Simulation summary

We ran DFT-r2SCAN on BaLa2Ru (R-3m) (remark: the magnetic order is undecided) and found that its largest atomic moment is 0.13 μB, its magnetisation is 0.01 T and its size of the spin polarisation at Fermi level is 42 %.

When BaCu(PO4)F (P212121) is calculated with r2SCAN+U (remark: the magnetic order is undecided), the largest atomic moment is 0.76 μB, the magnetisation is 0.11 T and the lead of parallel spins over the best other order is 0.0 meV per magnetic atom.

When Mn3Ga2Al intermetallic (P4/mmm) is calculated with DFT-r2SCAN, the largest atomic moment is 3.43 μB, the magnetisation is 0.00 T, the size of the spin polarisation at Fermi level is 0.00 % and the lead of parallel spins over the best other order is -63 meV per magnetic atom.

When Li3YMg4 intermetallic (Im-3m) is calculated with DFT-r2SCAN, the largest atomic moment is 0.58 μB, the magnetisation is 0.14 T and the size of the spin polarisation at Fermi level is 36 %.

We ran r2SCAN+U on the silver copper manganese oxide Ag2CuMnO4 (C2/m) (remark: the magnetic order is undecided) and found that its largest atomic moment is 2.70 μB, its magnetisation is 0.00 T and its lead of parallel spins over the best other order is -43 meV per magnetic atom.

When Ni4Rh intermetallic (I4/m) is calculated with DFT-r2SCAN, the largest atomic moment is 0.88 μB, the magnetisation is 0.82 T, the size of the spin polarisation at Fermi level is 74 % and the lead of parallel spins over the best other order is 88 meV per magnetic atom.

We ran r2SCAN+U on CaV3O8 (P-1) and found that its largest atomic moment is 0.66 μB and its magnetisation is 0.00 T.

We ran DFT-r2SCAN on Ti2Mn4Al3 intermetallic (P-3m1) and found that its largest atomic moment is 3.11 μB, its magnetisation is 0.00 T and its size of the spin polarisation at Fermi level is 0.00 %.

We ran DFT-r2SCAN on Dy3Al4 intermetallic (Immm) (remark: 4f moments left out; the magnetic order is undecided) and found that its largest atomic moment is 0.18 μB, its magnetisation is 0.07 T, its size of the spin polarisation at Fermi level is 23 % and its lead of parallel spins over the best other order is 1 meV per magnetic atom.

When Cu3Zn(P2O7)2 (P1) is calculated with r2SCAN+U (remark: the magnetic order is undecided), the largest atomic moment is 0.76 μB, the magnetisation is 0.05 T and the lead of parallel spins over the best other order is -8 meV per magnetic atom.

When Y3MgAl intermetallic (Cmcm) is calculated with DFT-r2SCAN, the largest atomic moment is 0.30 μB, the magnetisation is 0.00 T, the size of the spin polarisation at Fermi level is 0.00 % and the lead of parallel spins over the best other order is -18 meV per magnetic atom.

We ran DFT-r2SCAN on double perovskite Ba2MnWO6 and found that its largest atomic moment is 4.18 μB, its magnetisation is 0.00 T and its lead of parallel spins over the best other order is -16 meV per magnetic atom. As measured, it has an ordered moment of 4.5 μB (for Mn, give or take 0.1, at 2 K, by neutron diffraction, on a powder).

When MnWO4 (P2/c) is calculated with r2SCAN+U, the largest atomic moment is 4.18 μB, the magnetisation is 0.00 T and the lead of parallel spins over the best other order is -5.8 meV per magnetic atom. As measured, MnWO4 (P2/c) has an ordered moment of 4.6 μB (for Mn, at a low temperature, by neutron powder diffraction, on a polycrystal).

We ran r2SCAN+U on Pr2MnTiO6 (P21/c) (remark: 4f moments left out) and found that its largest atomic moment is 4.18 μB, its magnetisation is 0.00 T and its lead of parallel spins over the best other order is -3 meV per magnetic atom.

When Ti2TcCo intermetallic (Fm-3m) is calculated with DFT-r2SCAN, the largest atomic moment is 1.00 μB, the magnetisation is 0.00 T, the size of the spin polarisation at Fermi level is 0.00 % and the lead of parallel spins over the best other order is -27 meV per magnetic atom.

When GeMoO4 (Cmmm) is calculated with DFT-HSE06, the largest atomic moment is 0.66 μB and the magnetisation is 0.00 T.

When the holmium iron carbide HoFeC2 (Amm2) is calculated with DFT-r2SCAN (remark: 4f moments left out), the largest atomic moment is 1.66 μB, the magnetisation is 0.00 T, the size of the spin polarisation at Fermi level is 0.00 % and the lead of parallel spins over the best other order is -17 meV per magnetic atom.

When stannite-type Cu2FeSnSe4 is calculated with DFT-r2SCAN, the largest atomic moment is 3.29 μB, the magnetisation is 0.00 T and the lead of parallel spins over the best other order is -21 meV per magnetic atom.

When the nickel aluminum oxide Ni3AlO6 (R3) is calculated with r2SCAN+U, the largest atomic moment is 1.40 μB, the magnetisation is 0.39 T, the size of the spin polarisation at Fermi level is 100 % and the lead of parallel spins over the best other order is 14 meV per magnetic atom.

When the scandium niobium oxide ScNb2O6 (P21/c) is calculated with DFT-r2SCAN (remark: the magnetic order is undecided), the largest atomic moment is 0.22 μB, the magnetisation is 0.10 T, the size of the spin polarisation at Fermi level is 70 % and the lead of parallel spins over the best other order is 2 meV per magnetic atom.

We ran DFT-r2SCAN on Y8C3N (R-3m) and found that its largest atomic moment is 0.04 μB, its magnetisation is 0.06 T and its size of the spin polarisation at Fermi level is 2 %.

When Ta6Co7 μ phase is calculated with r2SCAN+rVV10, the largest atomic moment is 1.66 μB, the magnetisation is 0.00 T, the size of the spin polarisation at Fermi level is 0.00 % and the lead of parallel spins over the best other order is -34 meV per magnetic atom.

When Ba2AgCoN2 (Pmmm) is calculated with DFT-r2SCAN, the largest atomic moment is 1.45 μB, the magnetisation is 0.00 T and the lead of parallel spins over the best other order is -395 meV per magnetic atom.

When the zirconium nitride Zr5N2 (R-3m) is calculated with DFT-r2SCAN, the largest atomic moment is 0.26 μB, the magnetisation is 0.11 T and the size of the spin polarisation at Fermi level is 13 %.